How well do first-principles methods describe Cs2MnSe2 (Ibam)?

Volume: calculated: r2SCAN+rVV10 35.6 Å³/atom; PBE 37.22 Å³/atom; r2SCAN 36.76 Å³/atom; MACE-MPA-0 (machine-learned potential) 37.47 Å³/atom; PBEsol 35.4 Å³/atom | lab: 36.33 Å³/atom (diffraction)